Calculated properties

1. tetragonal SrLaMnWO6 (space group I-4, No. 82): r2SCAN+U average volume per atom 13 Å^3/atom
2. KZrVF6 (space group F-43m): r2SCAN+U E_form -3.3 eV/atom
3. RuReO4 (space group I41md): r2SCAN (remark: the magnetic order is undecided) net magnetic moment μ 0.1 Bohr magnetons per atom
4. (C4H8S2)(Br2) (space group C2/m): r2SCAN+D4 net magnetic moment μ 0.0 Bohr magnetons per atom
5. tetragonal LiMgPS4 (space group I-4, No. 82): PBE net magnetic moment μ 0.0 Bohr magnetons per atom
6. cubic BaCdV2O6 (space group Fm-3m, No. 225): r2SCAN E_form -2.4 eV/atom
7. cubic Cs2ThMoO6 (space group Fm-3m, No. 225): r2SCAN E_form -2.6 eV/atom
8. PbO (space group Pnma): r2SCAN+rVV10 average volume per atom 19 Å^3/atom; vs lab value: PbO (P4/nmm): volume = 19.67 Å³/atom (182 K, diffraction)
9. hexagonal Os13Be5Ga2 (space group P-6m2, No. 187), ISPIN = 1: r2SCAN volumetric mass density 17.28 g/cm³, crystal binding energy relative to isolated atoms 6.45 eV/atom, density of states at the Fermi level 0.67 per eV per atom
10. trigonal Th2AsN2 (space group P-3m1, No. 164): r2SCAN average volume per atom 21 Å^3/atom
11. hexagonal CsCrF4 (space group P-62m, No. 189): r2SCAN average volume per atom 17 Å^3/atom; vs lab value: volume = 17.28 Å³/atom (293 K, diffraction)
12. rhombohedral Cs3TlBr6 (space group R-3c, No. 167): HSE06 theoretical band gap E_g 2.1 eV